Formula & Space group & Case & Method & Remark & Result & experiment \\
\hline
NbNiPt & Pmmn & - & HSE & doubtful: it includes the strain energy of another functional's geometry & ΔH$_f$ -0.53 eV/atom & - \\
Sc$_4$IrCuAuIn & P2/m, No. 10 & - & SevenNet-l3i5 (machine-learned potential) & - & G$_H$ 19.68 GPa; isotropic Young's modulus in the Voigt–Reuss–Hill (VRH) scheme 54.57 GPa; maximum zone-centre vibrational frequency of the computational cell 233.9 cm-1; Sc$_4$IrCu$_2$In–Sc$_4$IrAu$_2$In mixing energy (R$\bar{3}$m endmembers as reference) -0.732 meV per atom; polycrystalline Poisson's ratio ν (Hill average) 0.386; isotropic aggregate V$_P$ 3.643 km/s & - \\
TiCoSi$_4$ (11$\bar{2}$0) surface & R$\bar{3}$m, No. 166 & 9.0 Å thick film & r²SCAN & - & average nearest-neighbor distance 2.298 Å; slab thickness d between the centres of the outermost atoms 7.245 Å; minimum nearest-neighbour distance 2.223 Å & - \\
HfTaAu & P4/nmm, No. 129 & - & PET-OMAD-S (machine-learned potential) & - & ΔH$_f$ -0.35 eV/atom & - \\
Cu$_4$GaP$_{10}$ & R3m, No. 160 & Ag$_{\mathrm{Cu}}$ defect (6-fold site), 1/8 substitution & r²SCAN & - & substitution energy 0.17 eV & - \\
stannite-type Cu$_2$HgGeS$_4$ & - & As$_{\mathrm{Hg}}$ defect, 1/4 substitution & GAM & doubtful & net spin magnetisation per cell 0.184 Bohr magnetons; largest on-site spin moment 0.050 Bohr magnetons & - \\
WSi$_2$C$_3$ (100) surface & Imm2, No. 44 & 7.6 Å thick film & HSE & doubtful: it includes the strain energy of another functional's geometry & surface formation energy 1.98 J/m^2 & - \\
Ca$_3$PdZn$_8$ (100) surface & C2/m, No. 12 & 13.1 Å thick film & HSE & - & work function φ 3.24 eV & - \\
AgNCO & Cmcm & Si substituting for O, 8.33% Si & HSE & doubtful & computed maximum gap around the Fermi energy 0.886 eV & undoped AgNCO (Cmcm): optical gap 4.0 eV (optical) \\
MgInBi & Pnma & (010) surface, 10.0 Å film & r²SCAN & - & electronic DOS in a window of about ±0.2 eV centered on the Fermi energy 0.288 states/eV per atom & - \\
Al$_5$B$_2$P$_2$As$_5$ & R3m, No. 160 & Si$_{\mathrm{Al}}$ defect (site 2 of 5), 1/15 substitution & r²SCAN & - & a 3.796 Å; c 65.61 Å; ⟨d⟩ from the doped site to its 4 NNs 2.343 Å; relative variation of the volume per atom -0.601 % & - \\
FeP$_4$ (iron tetraphosphide) & - & (110) surface slab, roughly 9 Å in thickness, outermost P sites occupied by Sb & HSE & - & CBM depth below vacuum 3.64 eV & - \\
Ca$_2$Ag$_2$AlGa$_5$ & Amm2, No. 38 & - & PET-MAD-S 1.6 (machine-learned potential) & - & bulk elastic modulus 60 GPa & - \\
CsCl-type iron monoaluminide & - & - & PBEsol+DMFT & - & maximum PM-phase persistent d-shell moment 0.562 Bohr magnetons; maximum equal-time d-shell moment 1.726 Bohr magnetons & - \\
MgBeZn$_2$O$_4$ & I$\bar{4}$2m, No. 121 & Be$_{\mathrm{Zn}}^{0}$ defect, 40-atom cell, μ$_i$ = μ$_i$(pure element) & rMS-RPBEl & doubtful: it includes the strain energy of another functional's geometry & E$_f$ -2.56 eV & - \\
Ba2Pd6GaAs & R-3m & - & SOGGA & - & electronic DOS in a window of about ±0.4 eV centered on the Fermi energy 0.365 states/eV per atom & - \\
Mn$_3$Fe$_3$Ge$_2$ & P$\bar{6}$m2, No. 187 & Al$_{\mathrm{Ge}}$ defect (site 1 of 2), 1/6 substitution & HSE & doubtful: the cells may be in different spin or electronic states, so their differences needn't come from the stated change & electronic DOS in a window of about ±0.4 eV centered on the Fermi energy 0.324 states/eV per atom; spin polarization near E$_F$ -22.08 %; net spin magnetisation per cell 60.65 Bohr magnetons; largest on-site spin moment 3.904 Bohr magnetons & - \\
Sr$_2$Ga$_2$Ge (010) surface & C2/m, No. 12 & 8.4 Å thick film & GGA-PBEsol & - & electronic DOS in a window of about ±0.2 eV centered on the Fermi energy 0.696 states/eV per atom & - \\
Fe4Pt5Ni4 & I4/m & - & PET-OMat-S (machine-learned potential) & - & ΔH$_f$ -0.15 eV/atom & - \\
HgGeF$_6$ & R$\bar{3}$, No. 148 & In$_{\mathrm{Hg}}$ defect, 1/4 substitution & HSE & doubtful: it includes the strain energy of another functional's geometry & substitution energy -1.96 eV & - \\
Pd$_3$AuBi$_2$Sb$_6$ & R$\bar{3}$, No. 148 & - & GGA-PBEsol & - & single-crystal elastic constant C33 120.8 GPa; single-crystal elastic constant C44 36.96 GPa; polycrystalline Poisson's ratio ν (Hill average) 0.355; isotropic aggregate V$_P$ 3.703 km/s; v$_t$ (polycrystal) 1.756 km/s; Debye temperature from elastic constants 204.9 K & - \\
TiSnPt2Se8 & P3m1 & neutral Se vacancy (site 1 of 8), 36-atom cell, from the pure elements & r2SCAN+D3(BJ) & - & E$_f$ 2.25 eV & - \\
PdPbF6 & R-3m & (11-20) surface, 3.7 Å film & r²SCAN & - & CBM depth below vacuum 6.55 eV & - \\
CaMg$_3$Zn (010) surface & P2$_1$/m, No. 11 & 8.5 Å thick film & HISS & doubtful: it includes the strain energy of another functional's geometry & surface formation energy 0.73 J/m^2 & - \\